| crystal | symmetry | case | functional | remark | result | experiment |
|---|---|---|---|---|---|---|
| orthorhombic MnFeNi6 | Cmmm, #65 | +3% biaxial strain in (001), no Poisson relaxation | PBEsol | - | electronic DOS in a window of about ±0.4 eV centered on the Fermi energy 0.853 states/eV per atom; spin polarisation near the Fermi level -27.08 %; largest local magnetic moment (spin contribution) 3.267 μB; strain energy 25.84 meV atom⁻¹; average in-plane normal stress (+ tensile, − compressive) 11.98 GPa | - |
| tetragonal Pb4Sb2O | I4/mmm, #139 | - | SevenNet-l3i5 (machine-learned potential) | without LO-TO splitting | highest optical phonon frequency at Γ 185 cm^-1 | - |
| SnPtS2Se2 | P-3m1 | - | LDA | - | electronic DOS in a window of about ±0.2 eV centered on the Fermi energy 0.135 states/eV per atom | - |
| W4N3 | I4/mmm | - | PBE | - | electronic DOS in a window of about ±0.2 eV centered on the Fermi energy 0.682 states/eV per atom | - |
| cubic ZrGa3 | Pm-3m, #221 | - | LAK | - | volume 17.9 Å³/atom | ZrGa3 (I4/mmm): volume = 17.21 Å³/atom (diffraction) |
| orthorhombic Cu6AlSn | Pmm2, #25 | - | SevenNet-l3i5 (machine-learned potential) | - | lowest zone-center optical phonon frequency (negative if imaginary) 86.50 cm^-1 | - |
| Sn3Ge3N8 | Pm | +2% biaxial strain in the (001) plane | PET-MAD-S 1.6 (machine-learned potential) | - | strain energy 7.319 meV atom⁻¹; average in-plane normal stress (+ tensile, − compressive) 4.040 GPa | - |
| tetragonal ordered MgSn0.5Si0.5N2 | I-4, #82 | biaxially strained by -2% in the (001) plane | HSE06@PBE | - | computed Eg (direct) 3.708 eV | - |
| Mg2STe | P4/mmm | at 4 GPa | r2SCAN | - | CBM effective mass 0.28 mₑ | - |
| B2 ScRu | Pm-3m, #221 | -1.5% uniaxial deformation along [110] | SevenNet-l3i5 (machine-learned potential) | without LO-TO splitting | highest optical phonon frequency at Γ 186 cm^-1 | - |
| rhombohedral ScTaC2 | R-3m, #166 | - | PBEsol | - | enthalpy of formation -0.77 eV per atom | - |
| orthorhombic YSc4N5 | Immm, #71 | biaxially strained by -1.6% in the (001) plane | r2SCAN | - | volume 11.8 Å³/atom | - |
| orthorhombic PrFe3Ni6As5 | Ama2, #40 | - | PBE | - | length of lattice vector a 10.24 Å; unit-cell parameter b 12.11 Å; lattice parameter c 6.986 Å | - |
| Ag3Cu3Sn2 | Pmm2 | +4.5% shear strain between [010] and [001] | SevenNet-l3i5 (machine-learned potential) | - | strain energy 1.474 meV atom⁻¹; shear stress σs 0.626 GPa | - |
| TiNbO4 | P21 | - | MACE-MPA-0 (machine-learned potential) | - | bulk modulus B0 194 GPa | - |
| TiWCo4 | R-3m | - | PBEsol | - | net magnetization 0.22 μB/atom | - |